Simulation summary

compound	symmetry	system	expt.	theory	result
KBe₂(BO₃)F₂	R32, no. 155	start: r²SCAN	optical gap = 8.45 eV (UV absorption edge)	G₀W₀@r²SCAN	minimum over k of Ec(k) − Ev(k) in r2SCAN-based G0W0 10.13 eV; Eg,dir − Eg (G0W0 on r2SCAN) 0.00 eV
C-type CrP₃O₉	-	-	volume = 11.86 Å³/atom (293 K, diffraction)	r²SCAN+U	volume 11.9 Å³/atom